TiSiO4 [Cmmm] was studied in rigid-ion Morse (force field), where its min. optical phonon freq. at Γ (imag. as negative) equals 37.98 cm-1. Within DFT (r2SCAN), Na2TlInF6 [R3] (+3% shear strain between [0001] and [11-20]) is found to have a min. optical phonon freq. at Γ (imag. as negative) of 51.10 cm-1, a direction-averaged optical dielectric constant of 2.358 and a directionally averaged long-wavelength refractive index of 1.536. Within hybrid DFT (HSE06), delafossite silver indium oxide [R-3m, rhombohedral] (under uniaxial strain of -2.4% in the [1-100] direction) is found to have a lattice parameter along the a axis of 3.244 Å, a c of 18.97 Å, a density of 7.226 g/cm3, a mean nearest-neighbour distance of 2.102 Å, a shortest In nearest-neighbour distance of 2.155 Å and a distance from In to its farthest first-shell neighbor of 2.183 Å. In experiments on unstrained AgInO2 (3-layer polytype, R-3m), a = 3.277, c = 18.887 Å (powder XRD). Within DFT (PBEsol), CdZn5Te6 [P3m1, trigonal] is found to have a min. optical phonon freq. at Γ (imag. as negative) of 23.08 cm-1.